Simulation summary

crystal	symmetry	case	method	volume [Å³/atom]	lab value
NiSi	Pmmn	-	DFT-LDA	11.1	NiSi (Pnma): volume 12.09 Å³/atom (diffraction)
Ti₅TaAl₂C₄	P3m1	ε_biax = -1.2% in the (0001) plane	PET-OMat-S (machine-learned potential)	12.7	-